We ran DFT (PBE) on 2H-silicon and found that its bulk modulus K is 89 GPa. Experiment gives Si (diamond, Fd-3m) a bulk modulus of 97.88 GPa.
We ran DFT (PBE) on VSiC2 (space group P6_3mc, No. 186) and found that its atomic volume is 11.1 Å3/atom.
When CrV3O8 (space group Cmmm, No. 65) (+1.5% (001) biaxial strain, out-of-plane dimension fixed) is calculated with revPBE, the electronic density of states near the Fermi level (within about 0.4 eV) is 0.414 states/eV per atom, the spin polarization near the Fermi level is 86.20 % and the max. atomic spin moment m_s is 2.465 μ_B.
We ran RPBE on a sheet of Al2SeS (+3% biaxial strain in its plane) and found that its computed E_g (direct) is 2.097 eV.
When sellaite (magnesium fluoride) (biaxially strained by +0.5% in the (001) plane) is calculated with PBE+D3(BJ), the computed E_g (direct) is 6.951 eV. Experiment gives unstrained MgF2 (P42/mnm) a band gap of 12.2 eV.
When Ag3ZrB2 (space group P6/mmm, No. 191) is calculated with DFT (PBE), the atomic volume is 14.7 Å3/atom.
We ran PET-OMat-S (machine-learned potential) on Sn2Cs2Cl3Br3 (space group P4mm, No. 99) and found that its formation energy is -1.49 eV atom⁻¹.
When In2CS (space group P3m1, No. 156) (biaxially strained by +1% in the (0001) plane) is calculated with DFT (PBEsol), the E_strain is 2.128 meV atom⁻¹ and the average of the two in-plane principal stresses (tension taken as positive) is 1.727 GPa.
We ran DFT (PBE) on perovskite MgCNi3 and found that its atomic volume is 11.1 Å3/atom.
When NiCoTaSi2 (space group I-4m2, No. 119) is calculated with DFT (PBEsol), the volumetric mass density is 9.434 g/cc, the mean nearest-neighbour distance is 2.327 angstrom, the lattice constant a is 3.552 angstrom, the unit-cell edge length c is 9.896 angstrom and the mean distance between the tantalum site and the 16 closest atoms is 2.903 angstrom.
When hexagonal yttrium orthoferrite (space group P6_3/mmc, No. 194) (biaxially strained by +4.5% in the (0001) plane) is calculated with DFT-LDA (remark: not the ground state), the electronic density of states near the Fermi level (within about 0.2 eV) is 0.702 states/eV per atom, the spin polarization near the Fermi level is -63.36 % and the max. atomic spin moment m_s is 2.926 μ_B.
We ran DFT (PBE) on Ti2CaBaO6 (space group P4mm, No. 99) (under uniaxial strain of -1% in the [110] direction) and found that its atomic volume is 13.1 Å3/atom.
When trirutile-type magnesium tantalate is calculated with DFT (PBEsol), the atomic volume is 11.4 Å3/atom. Experimentally, it has a volume of 11.38 Å³/atom (diffraction).
We ran DFT-LDA on SnGeSe2 (space group Pmn2_1, No. 31) and found that its atomic volume is 23.8 Å3/atom.
When InB5N6 (space group Cm, No. 8) is calculated with DFT (PBEsol), the CBM effective mass is 0.65 mₑ.
When an ultrathin sheet of Zr4N4Cl3Br is calculated with DFT (PBE) (remark: doubtful), the EA is 4.64 eV.
When GaAl3N4 (space group Pmm2) is calculated with DFT-LDA, the computed E_g (direct) is 2.634 eV. Measurements on Al0.75Ga0.25N (alloy, wurtzite, P63mc) find a band gap of 5.25 eV (film, 300 K, deep-UV photoluminescence).
When FeNi3Si2 (space group P-3m1) (at 3 GPa) is calculated with WC, the net magnetic moment μ is 0.14 Bohr magnetons per atom.
When CdI2-type tin diselenide is calculated with rev-vdW-DF2, the bulk modulus K is 32 GPa.
We ran DFT-LDA on YNbO4 (space group P-4m2) and found that its atomic volume is 10.9 Å3/atom. In experiments on YNbO4 (C2/c), the volume is 12.36 Å³/atom (diffraction).
We ran DFT (PBEsol) on CrMoB8 (space group C2/m, No. 12) and found that its electronic density of states near the Fermi level (within about 0.2 eV) is 0.101 states/eV per atom.
When WTiLi2F12 (space group R-3m, No. 166) (+3% (0001) biaxial strain, out-of-plane dimension fixed) is calculated with PBE+D3(BJ), the E_strain is 3.520 meV atom⁻¹ and the average of the two in-plane principal stresses (tension taken as positive) is 1.747 GPa.
When WHfO5 (space group I4mm, No. 107) is calculated with DFT (PBEsol) (remark: doubtful: it includes the strain energy of another functional's geometry), the formation energy is -2.61 eV atom⁻¹.
We ran DFT (PBE) on CuAgO2 (space group C2/m, No. 12) (biaxially strained by -3% in the (001) plane) and found that its average electron speed at the Fermi level is 1.915 10⁵ m/s and its E_strain is 9.644 meV atom⁻¹.
We ran PBE+U on Na3CoNiO4 (space group Cmcm) and found that its lattice constant a is 5.713 angstrom, its unit-cell edge length b is 7.973 angstrom and its unit-cell edge length c is 10.52 angstrom.
We ran DFT (PBEsol) on MgB2ZrO6 (space group R-3) (-2.25% biaxial strain in the (0001) plane, other dimensions held) (remark: doubtful) and found that its reciprocal of the direction-averaged inverse hole effective mass is 2.362 mₑ.
When MoTaS4 (space group C2/m, No. 12) (under uniaxial strain of +3% in the [010] direction) is calculated with PBE+D3(BJ), the maximum first-shell bond length around sulfur is 2.459 angstrom and the average transverse strain is -0.519 %.
We ran DFT (PBEsol) on zirconium silicate (space group C2, No. 5) (P = 4 GPa) (remark: doubtful) and found that its reciprocal of the direction-averaged inverse hole effective mass is 2.892 mₑ.
We ran DFT (PBEsol) on NaInF4 (space group R-3m) and found that its atomic volume is 12.8 Å3/atom.
We ran DFT (PBEsol) on fcc iron (remark: not the ground state) and found that its net magnetic moment μ is 0.91 Bohr magnetons per atom. When Fe (fcc, Fm-3m) is measured, the saturation moment per atom is 2.5 μB (film, metastable fcc, epitaxial, high-spin, lattice constant 3.65 A).
When Mn2BO4 (space group P2_1/c, No. 14) is calculated with PBE+U, the atomic volume is 10.8 Å3/atom.
We ran DFT-LDA on NbTaCN (space group Pm, No. 6) (under uniaxial strain of +3% in the [100] direction) and found that its electronic density of states near the Fermi level (within about 0.2 eV) is 0.563 states/eV per atom.